DFT results

compound & symmetry & case & theory & remark & result & measured \\
\hline
CdSnPAs & R3m & (11-20) surface, 6.4 Å film & DFT (PBEsol) & - & average nearest-neighbor distance ⟨d$_{NN}$⟩ 2.509 Å; extent of the slab's atomic coordinates along the surface normal 4.788 Å; smallest interatomic separation 2.421 Å & - \\
AlCu & R-3m & (10-10) surface, 5.6 Å film & DFT (PBEsol) & - & density of states within about 0.2 eV of the Fermi energy 0.386 states/eV per atom & - \\
ordered Mg$_{0.2}$Zn$_{0.8}$O(100) surface & I$\bar{4}$ & 7.2 Å thick layer & DFT (PBE) & - & ionization energy 5.76 eV & - \\
graphite (C) & P6$_3$/mmc & neutral lattice vacancy (site 1 of 2), 36-atom supercell & RPBE & doubtful: the moment doesn't fit the electron count, so bands are partly filled on this k-mesh & net spin magnetization integrated over the cell 0.758 μB; maximum local spin moment 0.087 μB & - \\
TaTiSi2 & Cmmm & (100) surface, 8.9 Å film & DFT (PBE) & doubtful & density of states within about 0.2 eV of the Fermi energy 0.766 states/eV per atom & - \\
Bi2TeSSe & Pm & - & PBE+D3(BJ) & - & calculated E$_g$ 0.37 eV & - \\
RuO$_2$ & I4$_1$/amd & antimony replacing ruthenium, doped with 10% antimony & DFT (PBE) & - & density of states within about 0.4 eV of the Fermi energy 0.603 states/eV per atom & - \\
Al$_2$O$_3$(11$\bar{2}$0) surface & R$\bar{3}$ & 4.8 Å thick layer & HSE06@PBE & - & calculated E$_g$ 5.13 eV & bulk Al2O3 (phase not stated): band gap 9.0 eV (approximate) \\
ordered Hf$_{0.25}$Zr$_{0.5}$Ti$_{0.25}$O$_2$ & I$\bar{4}$ & bismuth replacing hafnium, 1 out of 4 & r2SCAN meta-GGA & - & net spin magnetization integrated over the cell 1 μB; maximum local spin moment 0.140 μB & - \\
rhombohedral WS$_2$ & - & 2D slab, 2-layer-thick film & rev-vdW-DF2 & - & cleaving energy 0.40 J m⁻² & - \\
ordered W$_{0.5}$Mo$_{0.5}$S$_2$ & P$\bar{6}$m2 & neutral tungsten on the sulfur site (next to 3 Mo), 24-site supercell, all Δμ = 0 relative to the elemental phases & rev-vdW-DF2 & - & formation energy 6.25 eV & - \\
AgCu$_2$AuSn$_2$(100) surface & I4mm & 6.3 Å thick layer & DFT (PBE) & doubtful & density of states within about 0.2 eV of the Fermi energy 0.409 states/eV per atom & - \\
Hg$_6$Se$_5$Te & P3m1 & neutral mercury vacancy (site 5 of 6), 36-atom supercell & DFT-LDA & doubtful & net spin magnetization integrated over the cell 0.429 μB; maximum local spin moment 0.032 μB & - \\
Sc$_2$Nb$_2$BC & Cm & phosphorus replacing carbon (next to 4 Nb and 2 Sc), 1 out of 4 & PET-OMat-S (machine-learned potential) & - & substitutional energy -0.66 eV & - \\
PdNiGe(100) surface & Pmn2$_1$ & 3.9 Å thick layer & r2SCAN meta-GGA & - & electron work function 4.70 eV & - \\
Cu3Au-type Ag$_3$In & - & neutral hydrogen in an interstitial position, 32-atom supercell & revPBE & doubtful: the k-mesh, or the interpolation on it, may be too coarse & density of states within about 0.4 eV of the Fermi energy 0.285 states/eV per atom & - \\
ordered Hf$_{0.25}$Zr$_{0.25}$Ti$_{0.5}$Si & Pm & arsenic replacing silicon (site 3 of 4), doped with 12.5% arsenic & DFT (PBE) & - & density of states within about 0.4 eV of the Fermi energy 0.408 states/eV per atom & - \\
BaLiTeF & P4/nmm & (100) surface, 6.7 Å film & DFT (PBE) & - & ionization energy 3.81 eV & - \\
Cd$_2$HgSeTe$_2$(11$\bar{2}$0) surface & P3m1 & 9.0 Å thick layer & DFT-LDA & doubtful: it includes the strain energy of another functional's geometry & γ$_{surf}$ 0.31 J m⁻² & - \\
4H-PbI$_2$ & - & 2D slab, 1-layer slab & r2SCAN+rVV10 & - & cleaving energy 0.18 J m⁻² & - \\
Pt2Pd2Se4Te3S & - & sheet & DFT (PBE) & - & hole effective mass (harmonic mean over directions) 1.485 m_0; E$_{mix}$ (reference: PtPdSe$_2$S$_2$ and PtPdSe$_2$Te$_2$ sheets of the same type) 5.481 meV per atom & - \\
2H-WSSe & - & 2D slab, 1-layer slab & HSE06 hybrid DFT & - & calculated smallest direct gap 2.307 eV & WSSe (alloy, P63/mmc): optical gap 1.77 eV (1 layer, micro-photoluminescence peak) \\
orthorhombic MgSiN$_2$(100) surface & - & 13.2 Å thick layer & HSE06@PBE & - & electron affinity (EA) 2.16 eV & - \\
SnGeSi & P3m1 & neutral germanium on the silicon site (next to 3 Ge and 1 Sn), 24-site supercell, all Δμ = 0 relative to the elemental phases & SevenNet-l3i5 (machine-learned potential) & - & formation energy -0.33 eV & - \\